Task: estimate the GGA-PBEsol result for Ba2SrY (Pmmm).
Answer: lowest ω_opt(Γ) (< 0 if imaginary) 21.79 cm^-1

Q: What does HSE give for HfNi6Al (P4/mmm)?
A: The ΔEf is -0.4 eV/atom.

Task: estimate the r²SCAN result for diniobium carbide (Nb2C) (P-3m1).
Answer: length of lattice vector a 3.134 angstrom, unit-cell edge length c 4.980 angstrom, volumetric mass density 7.755 g cm⁻³, average nearest-neighbour interatomic distance 2.198 angstrom and average distance from Nb to its 3 nearest neighbors 2.198 angstrom
When Nb2C (P-3m1) is measured, a = 3.122, c = 4.964 Å (Mo2C type) and the density is 7.85 g/cm³ (Mo2C type, x-ray).

Q: What does GGA-PBEsol give for Ga7P5As2 (R3m)?
A: The ΔEf is -0.4 eV/atom.

Task: estimate the GFN1-xTB (tight binding) result for B2NP (P3m1) (+2% biaxial strain in the (10-10) plane).
Answer: strain energy per atom 12.18 meV atom⁻¹ and average in-plane normal stress (+ tensile, − compressive) 10.43 GPa

Q: What does rev-vdW-DF2 give for 1T-HfSe2 (P-3m1) (-1% uniaxial strain along [11-20])?
A: The lowest ω_opt(Γ) (< 0 if imaginary) is 93.74 cm^-1, the lattice thermal conductivity at room temperature, averaged over x, y and z is 7.519 W/(m·K), the lattice thermal conductivity perpendicular to the c axis at room temperature is 10.19 W/(m·K), the c-axis component of the lattice thermal conductivity tensor at room temperature is 2.173 W/(m·K) and the direction-averaged lattice contribution to the thermal conductivity at room temperature with every element isotopically pure is 7.595 W/(m·K).

Q: What does r²SCAN give for Ba2AuAlO4 (P4/mmm)?
A: The computed smallest direct gap is 2.344 eV.

Q: What does GW (G₀W₀@r²SCAN) give for ScInAl2N4 (C2/m) (-0.8% biaxial strain in the (100) plane)?
A: The computed smallest direct gap is 3.422 eV.

Q: What does rVV10 give for ZrV2S2Se4 (C2)?
A: The average nearest-neighbor distance at the 6-coordinate V site is 2.509 angstrom.

Task: estimate the HSE result for Zr2PdN (R3m) (on the lattice of Ti2PdN).
Answer: computed VBM–CBM gap 0.0 eV

Q: What does MACE-MPA-0 (machine-learned potential) give for YSc2N (R-3m)?
A: The isotropic shear modulus μ (Hill approximation) is 40.80 GPa, the Young's modulus (Voigt–Reuss–Hill average) is 104.4 GPa, the c11 is 181.7 GPa, the c12 is 56.92 GPa, the c13 is 32.77 GPa and the c33 is 123.1 GPa.

Task: estimate the GGA-PBEsol result for In3TaS4 (I-43m).
Answer: ΔEf -0.5 eV/atom

Task: estimate the HSE result for Bi2Te2Se (P21/m) (remark: doubtful: it includes the strain energy of another functional's geometry).
Answer: ΔEf -0.2 eV/atom
In the lab, Bi2Te2Se (R-3m) shows a formation enthalpy of -101.6 kJ/mol (powder, 298 K, EMF of concentration cells).

Task: estimate the PET-MAD-S 1.6 (machine-learned potential) result for SrMgZn3 (I-4m2).
Answer: ΔEf -0.2 eV/atom

Q: What does HSE give for Y3Sc2Ga2N7 (I4/mmm) (on the lattice of Y3Sc2In2N7)?
A: The computed VBM–CBM gap is 1.1 eV.

Q: What does GGA-PBEsol give for zirconium silicate (ZrSiO4) (P4/nbm) (remark: without LO-TO splitting)?
A: The ω_max(Γ) is 887 cm^-1.
As measured, ZrSiO4 (zircon, tetragonal, I41/amd) has a highest zone-centre phonon of 1008 cm⁻¹ (Raman spectroscopy).

Task: estimate the LDA result for CaRhP (P-6m2).
Answer: ΔEf -1.0 eV/atom

Q: What does LDA give for KCuC2 (P4/mmm)?
A: The c33 is 402.3 GPa, the c44 is 1.81 GPa and the Poisson's ratio (Voigt–Reuss–Hill average) is 0.298.

Q: What does r²SCAN give for MgAuSn (F-43m) (on the lattice of MgCuSn)?
A: The room-temperature resistivity is 5 uOhm cm.

Q: What does LDA give for Ge2As2Te5 (P-3m1) (-2.25% uniaxial strain along [11-20], other dimensions held)?
A: The lowest ω_opt(Γ) (< 0 if imaginary) is -47.95 cm^-1.

Task: estimate the HSE result for AlTlBi2 (I-42d).
Answer: atomic volume 36 Å³/atom

Task: estimate the r²SCAN result for SrNiRuGe2 (I-4m2) (-1.5% biaxial strain in the (001) plane).
Answer: atomic volume 18 Å³/atom

Q: What does GGA-PBEsol give for IrRhIn2 (Pmmm)?
A: The electronic density of states near the Fermi level (within about 0.2 eV) is 0.312 states/eV per atom, the Fermi-surface average of vF is 6.642 10⁵ m/s, the isotropic shear modulus μ (Hill approximation) is 63.38 GPa, the Young's modulus (Voigt–Reuss–Hill average) is 170.9 GPa, the free-carrier plasma energy averaged over all directions is 5.334 eV and the ρ0λ averaged over transport directions is 13.99 10⁻¹⁶ Ω m².

Task: estimate the HSE result for TaTiSi4 (Cm).
Answer: computed VBM–CBM gap 0.0 eV

Task: estimate the PBEsol on HSE06 bands+SOC result for InAlPAs (P3m1) (-4.5% uniaxial strain along [1-100]).
Answer: orientation-averaged electron mobility at room temperature 266.6 cm2/V·s, average μe perpendicular to the stress direction at room temperature 341.2 cm2/V·s, 300 K hole mobility μp, avg. over crystal directions 305.1 cm2/V·s, 300 K mobility of holes in the loading direction 623.3 cm2/V·s and mean hole mobility transverse to the applied stress at room temperature 146.0 cm2/V·s

Q: What does LDA (VWN) give for TiZn2Ge (P4/mmm) (on the lattice of HfZn2Ge)?
A: The computed VBM–CBM gap is 0.0 eV.

Q: What does PET-OMat-S (machine-learned potential) give for Ni2CuIn (P4/mmm) (remark: without LO-TO splitting)?
A: The ω_max(Γ) is 240 cm^-1.

Task: estimate the HSE result for Ba2NiTeO6 (Fm-3m) (remark: not the ground state).
Answer: atomic volume 13 Å³/atom
When Ba2NiTeO6 (R-3m) is measured, the volume is 13.87 Å³/atom (diffraction).

Task: estimate the GGA-PBEsol result for Si5C2Ge3 (R3m).
Answer: lowest ω_opt(Γ) (< 0 if imaginary) 61.16 cm^-1

Q: What does PET-OMat-S (machine-learned potential) give for Ta3Nb2CN4 (P-6m2)?
A: The c44 is 172.9 GPa, the Poisson's ratio (Voigt–Reuss–Hill average) is 0.242, the longitudinal sound speed in the polycrystalline material is 7.041 km/s, the polycrystalline transverse sound velocity is 4.109 km/s and the Debye temperature from elastic constants is 607.8 K.

Task: estimate the HISS result for aluminum diboride (AlB2) (P6/mmm) (-1% uniaxial strain along [0001]) (remark: without LO-TO splitting).
Answer: ω_max(Γ) 1042 cm^-1
In experiments on unstrained AlB2 (hexagonal AlB2-type, P6/mmm), the highest zone-centre phonon is 980 cm⁻¹ (Raman scattering).

Task: estimate the SevenNet-l3i5 (machine-learned potential) result for TiPd7 (Fm-3m).
Answer: isotropic shear modulus μ (Hill approximation) 58.34 GPa, Young's modulus (Voigt–Reuss–Hill average) 158.8 GPa, c11 234.4 GPa, c12 168.9 GPa, c44 85.82 GPa and Poisson's ratio (Voigt–Reuss–Hill average) 0.361